formula  symmetry  system  functional  volume [Å³ per atom]  experimental value
beta-HGaO2  -  -  r2SCAN  7.9  HGaO2 (Pnma): volume 8.19 Å³/atom (diffraction)
Mg2Zn3O5  R3m  -  LDA  11.5  -
orthorhombic WO3  Cmcm  -  MACE-MPA-0 (machine-learned potential)  14.5  WO3 (P21/c): volume 13.24 Å³/atom (diffraction)
chalcopyrite CuInSe2  I-42d  -  PET-OMat-S (machine-learned potential)  25.4  volume 24.29 Å³/atom (diffraction)
GaLuO3  C2/m  -  PBE  13.2  -
Li2CaSiO4  P3121  -  PET-OMat-S (machine-learned potential)  10.9  Li2CaSiO4 (I-42m): volume 10.33 Å³/atom (diffraction)
NaCl-type SnP  -  -  PBE+D3(BJ)  21.4  -
trigonal NbSiC2  P3m1  uniaxially strained by -1.2% along [0001]  r2SCAN  12.1  -
trigonal Hf3S4Se2  P-3m1  P-3m1 configuration, 17% heteroatomic pairs  vdW-DF-cx  22.6  -
hexagonal ordered W0.5Mo0.5Se2  P-6m2  biaxially strained by +3% in the (0001) plane  GFN1-xTB (tight binding)  20.4  -
monoclinic TiIrCo2Si4  Pm  8 GPa  PBEsol  11.9  -
hexagonal MgS  P63mc  -  PBE  23.1  MgS (Fm-3m): volume 17.61 Å³/atom (diffraction)
GeSi4C5  I-4m2  +0.8% biaxial strain in the (001) plane  GFN1-xTB (tight binding)  11.6  -
hexagonal CdTe  -  -  PBEsol  34.3  CdTe (F-43m): volume 34.01 Å³/atom (diffraction)
rhombohedral ordered Ba0.5Sr0.5O  R-3m  -  PET-MAD-S 1.6 (machine-learned potential)  19.1  -
CuAsC2O6  R-3  -  PBEsol  10.2  -
GeSi3  Imm2  -  RPBE  21.8  -
orthorhombic LaNiGa2  Cmmm  3 GPa  PET-OMAD-S (machine-learned potential)  18.5  -
trigonal K2PbHfO4  P-3m1  -  PBEsol  18.4  -
monoclinic ordered Hf0.25Zr0.75O2  C2/m  -  LDA  10.6  -
cubic ordered Ge2.5Si0.5N4  F-43m  uniaxially strained by +1.5% along [001]  PBE  10.0  -
tetragonal Al3As2Sb  I-4m2  -  PBE+D3  25.2  -
orthorhombic AuCuAl4  Cccm  uniaxially strained by +2.4% along [100]  PBEsol  15.9  -
orthorhombic ZrPtSi  Pnma  -  PET-OMat-S+D3(BJ) (machine-learned potential)  16.0  volume 16.17 Å³/atom (295 K, diffraction)